Task: estimate the MACE-MPA-0 (machine-learned potential) result for CrMoN2 (R-3m) (remark: not the ground state; doubtful: it relaxed to a cell whose proportions differ from the given one's by over 8%).
Answer: atomic volume 9.6 A^3/atom

Task: estimate the r2SCAN+D3(BJ)-ATM result for tetragonal Mo3P (I-42m, No. 121) (uniaxial strain ∥ [001]: -2.25%, transverse dimensions constant).
Answer: near-Fermi-level density of states (DOS, window half-width ≈ 0.4 eV) 0.633 states/eV per atom

Q: What does GGA-PBE give for orthorhombic Al2GaInN4 (Ama2, No. 40)?
A: The calculated density is 5.050 g cm⁻³, the mean nearest-neighbour distance is 1.944 angstrom, the cell parameter a is 6.515 angstrom, the lattice parameter b is 6.517 angstrom and the lattice parameter c is 9.124 angstrom.

Experimentally, unstrained GaP (F-43m) has a highest zone-centre phonon of 364.8 cm⁻¹ (far-infrared ellipsometry).
Q: What does GGA-PBE give for wurtzite GaP (P63mc, No. 186) ((0001) in-plane biaxial strain of -1.5%) (remark: without LO-TO splitting)?
A: The highest-frequency Γ mode without LO–TO splitting is 360 cm^-1.

Q: What does rVV10 give for Ga2SbI (P3m1)?
A: The calculated density is 4.523 g cm⁻³, the mean nearest-neighbour distance is 2.802 angstrom, the cell parameter a is 4.332 angstrom, the lattice parameter c is 35.08 angstrom and the mean distance d_avg of the 3 nearest atoms from the Sb site is 2.668 angstrom.

Task: estimate the PET-OMat-S (machine-learned potential) result for orthorhombic TiZrBa2O6 (Pmm2, No. 25) ([001]–[100] shear strain: +0.75%) (remark: doubtful: the cells may differ in a second way, such as a distortion that only some of them made, so their differences needn't come from the stated change).
Answer: strain-induced change in total energy -5.175 meV/atom and shear component of the stress tensor 0.052 GPa

Q: What does GGA-PBEsol give for LiNbO3-type TaLiO3 ((11-20) in-plane biaxial strain of -2.4%)?
A: The strain-induced change in total energy is 12.59 meV/atom and the direction-averaged in-plane stress σ_ip (positive for tension) is -7.838 GPa.

Q: What does GFN1-xTB (tight binding) give for monoclinic ordered WSe1.5S0.5 (Cm, No. 8) ((001) in-plane biaxial strain of +0.8%)?
A: The atomic volume is 18.5 A^3/atom.